cubic Ag2O [Pn-3m] by r2SCAN+rVV10 -> volume per atom 17.6 A^3/atom; vs experiment: volume = 17.98 Å³/atom (diffraction)
ordered Cs0.5Rb0.5F [Fd-3m] by PBE -> net magnetization 0.00 μB/atom